Computed values

We ran r²SCAN on LiScS2 in R-3m and found that its bulk modulus is 59 GPa.

We ran r²SCAN on Sr2CrReO6 in Fm-3m and found that its bulk modulus is 188 GPa. Experimentally, it has a bulk modulus of 170 GPa (powder, 295 K, energy-dispersive synchrotron XRD in a diamond anvil cell).

When CsSnI3 in P4/mbm is calculated with r²SCAN+rVV10, the bulk modulus is 19 GPa.

When Na3Ag2Au7 in R-3m is calculated with r²SCAN, the bulk modulus is 85 GPa.

When neodymium chromite in Pnma is calculated with GGA-PBE, the bulk modulus is 175 GPa.

When Zn2VO4 in Imma is calculated with GGA-PBE, the bulk modulus is 158 GPa.

When SmCo3B2 in P6/mmm (no spin) is calculated with GGA-PBE, the bulk modulus is 203 GPa.

When NaMnO2 in P4/mmm is calculated with r²SCAN+U, the bulk modulus is 107 GPa.

When GdN in Fm-3m is calculated with GGA-PBE, the bulk modulus is 148 GPa.

We ran r²SCAN on ordered Zr0.5Ti0.5Se in P2_1/m and found that its bulk modulus is 92 GPa.

We ran r²SCAN on Eu2RuRh4B4 in Fmmm and found that its bulk modulus is 179 GPa.

When NaCaPt2P2 in Pmc21 is calculated with r²SCAN, the bulk modulus is 89 GPa.

We ran GGA-PBE on KMoO3 in Pm-3m and found that its bulk modulus is 187 GPa.

We ran r²SCAN on Lu3HfN4 in Pm-3m and found that its bulk modulus is 213 GPa.

We ran r²SCAN on L12 Mn3Sb and found that its bulk modulus is 71 GPa.

We ran r²SCAN+rVV10 on BaMgGe in P4/nmm and found that its bulk modulus is 37 GPa.